(010) Ti$_2$CuAl$_3$ surface [Cm], 5.8 Å film
functional: GGA-PBE
density of states within about 0.2 eV of the Fermi energy: 1.015 states/eV per atom

Ge$_7$SeTe$_6$ [R3], Ge$_\text{Te}^{0}$ defect (site 1 of 2), 28-atom cell, from the pure elements
functional: r²SCAN
remark: doubtful
defect formation energy: 1.6 eV

(11$\bar{2}$0) ordered Na$_{0.5}$K$_{0.5}$Cl surface [R$\bar{3}$m], 6.4 Å film
functional: HSE06@PBE
calculated lowest direct bandgap: 5.369 eV

(010) ordered In$_{0.5}$Al$_{0.5}$N surface [Pmc2$_1$], 5.8 Å film
functional: PBE0@PBE
calculated electronic band gap: 2.8 eV
experimental value: In0.5Al0.5N (alloy, wurtzite, P63mc): optical gap 2.56 eV (film, sputtered on sapphire, degenerate n-type 10^20-10^21 cm-3, Burstein-Moss shifted)

tin carbide [P3m1], Ga$_\text{Sn}$ defect (site 1 of 5), 1 in 15
functional: GGA-PBEsol
remark: doubtful
net μ$_{spin}$ per cell: 0.116 μ_B
highest spin moment of any atom: 0.014 μ_B

PdSe2 [Pa-3]
functional: PET-OMAD-S (machine-learned potential)
V/N: 19 Å³ per atom
experimental value: PdSe2 (Pbca): volume 21.20 Å³/atom (diffraction)

BaB$_2$S$_4$ [Cc], V$_\text{B}^{0}$ defect (3-fold site), 28-atom cell
functional: GGA-PBEsol
average outward displacement of the defect's nearest neighbors: -0.211 angstrom
largest host-atom relaxation distance: 1.056 angstrom

neighborite (sodium magnesium fluoride)
functional: PBE0@PBE
calculated lowest direct bandgap: 9.964 eV

PtNi$_2$ [P$\bar{3}$m1]
functional: GGA-PBEsol
V/N: 12 Å³ per atom

(110) boron antimonide surface [F$\bar{4}$3m], 9.3 Å film
functional: RPBE
electron affinity: 4.3 eV

NaLiCu2Se2 [P4mm]
functional: GGA-PBEsol
bulk modulus: 38 GPa

YRh$_2$Ge$_2$ [I4/mmm]
functional: r²SCAN+SOC
density of states within about 0.4 eV of the Fermi energy: 0.458 states/eV per atom

WMoN [R3m], (11-20) surface, 5.7 Å film
functional: MACE-MPA-0 (machine-learned potential)
surface energy γ: 2.2 J/m2

Te [Pm-3m], (111) surface, 3.6 Å film
functional: DFT-LDA
density of states within about 0.2 eV of the Fermi energy: 0.786 states/eV per atom

4H-SnS2 [P63mc], sheet, 1 layer
functional: PBE+D3(BJ)
cleavage energy: 0.3 J/m2

(110) CsCl-type AgY surface, 10.1 Å film
functional: GGA-PBEsol
calculated electronic band gap: 0.0 eV
experimental value: bulk AgY (B2 (CsCl type), Pm-3m): band gap 0 eV (a metal, no gap)